HfTi4As3 (hafnium titanium arsenide) in No. 62 / r2SCAN, Reuss's bound at 300 K / Reuss bulk modulus at 300 K by r2SCAN 138.6 GPa
Ruddlesden-Popper Ba2ZrO4 in I4/mmm / r2SCAN, Reuss's bound at 300 K / Reuss bulk modulus at 300 K by r2SCAN 110.8 GPa
Al2 Ge2 O7 in No. 2 / r2SCAN, Reuss's bound at 300 K / Reuss bulk modulus at 300 K by r2SCAN 223.7 GPa
F2 H1 Li6 N6 Tc3 in No. 193 / r2SCAN, Reuss's bound at 300 K / Reuss bulk modulus at 300 K by r2SCAN 127.3 GPa
hexagonal rhenium diboride / r2SCAN, Reuss's bound at 300 K / Reuss bulk modulus at 300 K by r2SCAN 336.8 GPa [measured: bulk modulus 360 GPa (hexagonal ReB2, synchrotron powder XRD in diamond anvil cell)]
Th2ZrNbSb2 (thorium zirconium niobium antimonide) in No. 71 / r2SCAN, Reuss's bound at 300 K / Reuss bulk modulus at 300 K by r2SCAN 102.8 GPa
cubic perovskite BaOsO3 / r2SCAN, Reuss's bound at 300 K / Reuss bulk modulus at 300 K by r2SCAN 184.0 GPa
NiTh4N4 in I4/mmm / r2SCAN, Reuss's bound at 300 K / Reuss bulk modulus at 300 K by r2SCAN 167.4 GPa
Sr2Hf7O16 in R-3 / r2SCAN, Reuss's bound at 300 K / Reuss bulk modulus at 300 K by r2SCAN 190.7 GPa
Pd3Hg5Te in P-4m2 / r2SCAN+rVV10, Reuss's bound at 300 K / Reuss bulk modulus at 300 K by r2SCAN 80.0 GPa
Ir2OsO6 (iridium osmium oxide) in No. 136 / r2SCAN, Reuss's bound at 300 K / Reuss bulk modulus at 300 K by r2SCAN 284.7 GPa
Mg1 Na1 O6 Sc1 W1 in No. 4 / r2SCAN, Reuss's bound at 300 K / Reuss bulk modulus at 300 K by r2SCAN 136.9 GPa